Calculated properties

Crystal, Symmetry, Case, Functional, Remark, Cell volume per atom [Å^3/atom], experiment
monoclinic C10H6O6, "C2/c, #15", at 3 gigapascals, PET-OMAD-S+D3(BJ) (machine-learned potential), -, 8.4, "C10H6O6 (C2/c) at ambient pressure: volume 10.47 Å³/atom (296 K, diffraction)"
cubic CaVO3, -, -, PBEsol, doubtful, 10.6, -
C10H12Br2CuN4O2, P-1, at 2 GPa, HSE06+D3(BJ), -, 9.6, "C10H12Br2CuN4O2 (P-1) at ambient pressure: volume 10.84 Å³/atom (123 K, diffraction)"
tetragonal Ta4CrC4, "I4/m, #87", -, PBEsol, -, 11.4, -
rhombohedral InGaAl5Sb7, "R3m, #160", -, r2SCAN, -, 30.2, -
cubic Co7Cu, "Fm-3m, #225", -, BEEF-vdW, -, 11.2, -
In5N3P2, R3m, -, PBEsol, -, 19.1, -
NiAs-type AlAs, "P6_3/mmc, #194", -, HSE06, -, 18.0, AlAs (F-43m): volume 22.67 Å³/atom (diffraction)
Zr2SnC MAX phase, -, -, LDA, -, 17.2, -
hexagonal ZrAuSn, "P-6m2, #187", -, r2SCAN, -, 20.7, -
cubic SrMoS3, "Pm-3m, #221", -, r2SCAN, -, 21.5, -
BeZnSi2P4, Aem2, -, PBEsol, -, 17.6, -
KCu4S3, P4/mmm, -2% biaxial strain in the (001) plane, HSE03, -, 17.4, -
monoclinic ordered SnS0.5Se1.5, "Cm, #8", "Cm ordered phase, 46% dissimilar pairs", SevenNet-l3i5+D3(BJ) (machine-learned potential), -, 30.7, -
trigonal Mo2CrTiN4, "P-3m1, #164", -, optB88-vdW, -, 9.6, -
rhombohedral GeI3, "R-3, #148", at 4 gigapascals, r²SCAN+D3(BJ), -, 33.9, -